{"formula": "AgInI2", "sg": "I4/mcm", "case": "+2% biaxial strain in the (110) plane", "xc": "GGA-PBEsol", "strain energy [meV/atom]": 2.985, "average in-plane normal stress (+ tensile, − compressive) [GPa]": 0.748}
{"formula": "GaSb₃Se₄Te₂", "case": "nanosheet, +3% in-plane biaxial strain", "xc": "GGA-PBE", "remark": "doubtful", "valence band maximum below the vacuum level [eV]": 5.0}
{"formula": "Mn2PCl", "sg": "P3m1", "case": "no spin", "xc": "DFT-LDA", "computed bandgap [eV]": 0.0}
{"formula": "FeMnPt₂", "sg": "Pmmm", "xc": "r²SCAN", "remark": "doubtful: it includes the strain energy of another functional's geometry", "ΔHf [eV atom⁻¹]": -0.5}
{"formula": "Fe₂Ge₂RhY", "sg": "Cmmm", "xc": "GGA-PBE", "largest on-site spin moment [μB]": 1.400}
{"formula": "Ba₂NbO₆Sn", "sg": "P4/mmm", "case": "+1.6% biaxial strain parallel to (110), zero out-of-plane strain", "xc": "GGA-PBE", "mean nearest-neighbor separation [angstrom]": 2.241, "minimum first-shell coordination distance d_min of Ba [angstrom]": 2.971, "longest Ba–neighbour distance in the first coordination sphere [angstrom]": 3.020}
{"formula": "SnSi3O8", "sg": "C2/m", "xc": "GGA-PBE", "computed lowest direct bandgap [eV]": 3.053}
{"formula": "ZnIn2HfO6", "sg": "P-6m2", "xc": "GGA-PBE", "ρ [g/cc]": 7.143, "mean nearest-neighbor separation [angstrom]": 2.067, "cell length a [angstrom]": 3.520, "lattice parameter c [angstrom]": 12.34, "average distance from the Zn site to its 5 nearest neighbors [angstrom]": 2.081}
{"formula": "AsFeMn", "sg": "P6̄2m", "case": "under biaxial strain of +0.75% in the (101̄0) plane", "experiment": "unstrained AsFeMn (P-62m): volume 13.38 Å³/atom (diffraction)", "xc": "GGA-PBE", "mean atomic volume [Å³ per atom]": 13}
{"formula": "rock-salt scandium monosulphide", "sg": "Fm3̄m", "xc": "GGA-PBE", "bulk modulus [GPa]": 100}
{"formula": "MoO₉W₂", "sg": "Cmmm", "case": "under biaxial strain of +1.2% in the (001) plane", "xc": "GGA-PBE", "remark": "doubtful: the gap is so narrow that the bands may be inverted", "orientationally averaged effective hole mass (harmonic average) [m0]": 1.937}
{"formula": "layered lithium cobalt dioxide", "case": "+3% biaxial strain parallel to (0001), zero out-of-plane strain", "xc": "MACE-MPA-0 (machine-learned potential)", "strain energy [meV/atom]": 15.83, "average in-plane normal stress (+ tensile, − compressive) [GPa]": 8.560}
{"formula": "MoSeTe", "sg": "P6̄m2", "xc": "PBE+D3(BJ)", "lowest zone-center optical phonon frequency (negative if imaginary) [cm⁻¹]": 31.63}
{"formula": "MoB2", "sg": "P63/mmc", "case": "+1.5% uniaxial strain along [1-100]", "experiment": "unstrained MoB2 (P6/mmm): volume 8.14 Å³/atom (diffraction)", "xc": "PET-MAD-S 1.6 (machine-learned potential)", "mean atomic volume [Å³ per atom]": 9}
{"formula": "Pd5Pb3", "sg": "Pbam", "xc": "PET-OMat-S (machine-learned potential)", "ΔHf [eV atom⁻¹]": -0.2}
{"formula": "BaO₆SrZr₂", "sg": "Pmm2", "case": "under biaxial strain of -1.5% in the (001) plane", "xc": "r²SCAN", "lattice strain perpendicular to the (001) planes [%]": 1.187}
{"formula": "Na₉Sn₄", "sg": "Cmcm", "case": "under biaxial strain of +3% in the (001) plane", "experiment": "unstrained Na9Sn4 (Cmcm): volume 28.99 Å³/atom (diffraction)", "xc": "r²SCAN", "mean atomic volume [Å³ per atom]": 30}
{"formula": "tin ditelluride", "sg": "Pa3̄", "xc": "HSE", "computed bandgap [eV]": 0.0}
{"formula": "Hf2S2TeSe", "sg": "P3m1", "xc": "r²SCAN", "average DOS within approximately ±0.4 eV of the Fermi level [states/eV per atom]": 0.137}
{"formula": "MoO₆W", "sg": "Pm", "case": "+2% biaxial strain parallel to (001), zero out-of-plane strain", "xc": "rev-vdW-DF2", "strain energy [meV/atom]": 9.026, "average in-plane normal stress (+ tensile, − compressive) [GPa]": 5.727}
{"formula": "GeO₄Si", "sg": "C2", "xc": "GGA-PBE", "cell length a [angstrom]": 8.983, "b lattice parameter [angstrom]": 5.089, "lattice parameter c [angstrom]": 8.480, "ρ [g/cc]": 2.822, "mean nearest-neighbor separation [angstrom]": 1.678, "conventional-cell β [deg]": 90.93}
{"formula": "SiSn", "sg": "Pm", "xc": "r²SCAN", "remark": "doubtful", "average DOS within approximately ±0.2 eV of the Fermi level [states/eV per atom]": 0.044}
{"formula": "antiperovskite Ca3SnO", "sg": "Pm-3m", "case": "+1.5% biaxial strain in the (001) plane", "xc": "optB86b-vdW", "strain energy [meV/atom]": 3.609, "average in-plane normal stress (+ tensile, − compressive) [GPa]": 1.807}
{"formula": "GeSi", "sg": "P6₃/mmc", "case": "uniaxial strain ε = -1.2% along [112̄0]", "xc": "GFN1-xTB (tight binding)", "strain energy [meV/atom]": 1.135, "σ (uniaxial, tension positive) [GPa]": -1.325}
{"formula": "AsIn₄PSb₂", "sg": "Pm", "case": "uniaxial strain ε = -2% along [100]", "xc": "PET-OMAD-S (machine-learned potential)", "mean atomic volume [Å³ per atom]": 30}
{"formula": "vacancy-ordered double perovskite caesium hexachloromolybdate(IV)", "sg": "Fm3̄m", "xc": "GGA-PBE", "average DOS within approximately ±0.2 eV of the Fermi level [states/eV per atom]": 0.761, "spin polarisation of the electronic states near the Fermi level [%]": 100, "Voigt–Reuss–Hill shear modulus [GPa]": 3.93, "Young's modulus E in the Hill approximation [GPa]": 10.35, "elastic constant C11 [GPa]": 12.69, "elastic constant C12 [GPa]": 7.73}
{"formula": "GeN₈Si₅", "sg": "Pm", "case": "+2.4% strain along [010], no Poisson relaxation", "xc": "GFN1-xTB (tight binding)", "CBM effective mass [m0]": 0.88}
{"formula": "CdPt₃", "sg": "Pm3̄m", "xc": "GGA-PBEsol", "remark": "doubtful", "ρ [g/cc]": 18.41}
{"formula": "Ruddlesden-Popper MnO₄Sr₂", "case": "under biaxial strain of -0.8% in the (001) plane", "xc": "GGA-PBE", "remark": "doubtful", "CBM effective mass [m0]": 0.38}
{"formula": "Mo₂S₃Te", "case": "nanosheet, +1.5% in-plane biaxial strain", "xc": "GLLB-SC", "CBM effective mass [m0]": 0.42}
{"formula": "hafnium(IV) telluride", "sg": "P3̄m1", "case": "uniaxial strain ε = +1.2% along [0001]", "xc": "rev-vdW-DF2", "computed bandgap [eV]": 0.0}
{"formula": "arsenious oxide", "sg": "Pccn", "experiment": "As2O3 (phase not stated): formation enthalpy -653.6 kJ/mol (298 K)", "xc": "SevenNet-0+D3(BJ) (machine-learned potential)", "remark": "doubtful: it relaxed to a cell whose proportions differ from the given one's by over 8%", "ΔHf [eV atom⁻¹]": -1.2}